DFT results

compound & space group & case & functional & result & experiment \\
\hline
TiCoGe & P6̄2m, hexagonal & biaxial ε_∥ = -0.8%, (0001) plane & MACE-MPA-0 (machine-learned potential) & mean atomic volume 13.7 Å³/atom & - \\
SnSiO₄ & P2, monoclinic & - & DFT (PBE) & directionally averaged hole effective mass (harmonic mean) 4.746 m0 & - \\
rock-salt NdS & - & biaxial ε_∥ = +2%, (001) plane & DFT (PBE) & mean atomic volume 25.1 Å³/atom & unstrained NdS (Fm-3m): volume = 23.03 Å³/atom (diffraction) \\
WMo₃Se₈ & P6̄m2, hexagonal & -0.5% uniaxial strain parallel to [11̄00] & rev-vdW-DF2 & mean atomic volume 20.9 Å³/atom & - \\